Ba2LaNbO6 (barium lanthanum niobium oxide) (#12), substitutional Nd impurity at the La site, 1-in-4 replacement; DFT-PBEsol; cell spin magnetic moment 3 μ_B; highest spin magnetic moment among all atomic sites 2.841 μ_B
Pb2ZrTiO6 (lead zirconium titanium oxide) (#8); DD-RSH-CAM+SOC; calculated largest eigenvalue gap in the neighborhood of the Fermi level 4.156 eV; calculated energy gap between occupied and unoccupied states 4.156 eV
CaLa2CoO6 (calcium lanthanum cobalt oxide) (#148), neutral Ca-on-La antisite, 30-site supercell; DFT-r2SCAN; avg. 1NN radial relaxation around the defect (+ outward, − inward) -0.011 angstrom; maximum atomic displacement in the host lattice 0.094 angstrom
Y3RhGa3Sn2 (P-62m), (10-10) surface, 18.6 Å film; optB86b-vdW; electronic DOS in a window of about ±0.2 eV centered on the Fermi energy 0.401 states/eV per atom
1T-NbSe2 (P-3m1), Y substituting for Nb, 1 in 9; rVV10; electronic DOS in a window of about ±0.4 eV centered on the Fermi energy 0.573 states/eV per atom
(110)-oriented L10 PtV surface, film 5.7 angstroms in thickness; DFT-PBEsol; electron work function 4.8 eV
Bi3Sb3O3AsS5 (#8), dopants close together; TM; calculated energy gap between occupied and unoccupied states 0.000 eV
IrRh2Zn intermetallic (#119); DFT-PBEsol (remark: without LO-TO splitting); top zone-centre optical mode 252 1/cm
ordered Mg0.625Cd0.375S (#81), neutral Cd-on-Mg antisite (site 4 of 4), 32-site supercell; DFT-HSE06; avg. 1NN radial relaxation around the defect (+ outward, − inward) 0.085 angstrom; maximum atomic displacement in the host lattice 0.086 angstrom
Ba5LaO6 (barium lanthanum oxide) (#12), neutral He interstitial defect, 36-site supercell; DFT-r2SCAN; maximum atomic displacement in the host lattice 0.122 angstrom
Ba8CuGa2 intermetallic (#12); DFT-HSE06; electronic DOS in a window of about ±0.4 eV centered on the Fermi energy 0.808 states/eV per atom
PdAsS (P213), (001) surface, 11.8 Å film; DFT-HSE06 (remark: doubtful: this k-mesh is coarse for a metal); ionization potential 5.4 eV
CaZnSn intermetallic (#216), (110) slab, film 11.7 angstroms in thickness; DFT-r2SCAN; electronic DOS in a window of about ±0.2 eV centered on the Fermi energy 0.139 states/eV per atom
α-GaLiO2; SevenNet-0 (machine-learned potential); average volume per atom 9 Å³/atom; vs experiment: GaLiO2 (Pna21): volume 10.75 Å³/atom (diffraction)
(100)-oriented NbTiGe2Si2 surface (#5), film 6.4 angstroms in thickness; MACE-MPA-0 (machine-learned potential); surface energy 1.7 J/m²
V3GaO8 (vanadium gallium oxide) (#8); DFT-HSE06; calculated energy gap between occupied and unoccupied states 0.811 eV; highest spin magnetic moment among all atomic sites 0.998 μ_B
IrBi2O6 (iridium bismuth oxide) (#7), substitutional Sn impurity at the Bi site (site 2 of 2), x_Sn = 25%; HISS; electronic DOS in a window of about ±0.4 eV centered on the Fermi energy 0.145 states/eV per atom
CsMnBiCl6 (cesium manganese bismuth chloride) (#149), (11-20) slab, film 10.2 angstroms in thickness; HISS; electron affinity χ 3.3 eV
TiBr2 (titanium bromide) (#12), neutral vacant Br site (site 2 of 2), 36-site supercell; PBEsol+DMFT; largest long-lived d-shell local moment in the paramagnetic state 0.609 μ_B; highest instantaneous on-site magnetic moment of the d electrons 1.692 μ_B
Pb2CdI6 (P-31m); HSE06+D3; a 7.828 angstrom; length of lattice vector c 7.156 angstrom; mass per unit volume 5.633 g/cc; mean distance to the closest neighbouring atom 3.072 angstrom; average interlayer spacing 7.156 angstrom
SnSi2Ge3C2 (#25); DFT-PBEsol; electronic DOS in a window of about ±0.4 eV centered on the Fermi energy 0.295 states/eV per atom
Ba3Pd2Ge4 (barium palladium germanide) (#12), (110) slab, film 4.0 angstroms in thickness; HSE12s; calculated energy gap 0.2 eV
SrSeO3 (#11); DFT-r2SCAN; average volume per atom 15 Å³/atom; vs experiment: volume 15.29 Å³/atom (295 K, diffraction)
Rb2LaBiSe4 (rubidium lanthanum bismuth selenide) (#10), substitutional Ge impurity at the Bi site, 1-in-4 replacement; TM (remark: doubtful: it includes the strain energy of another functional's geometry); energy of substitution 1.7 eV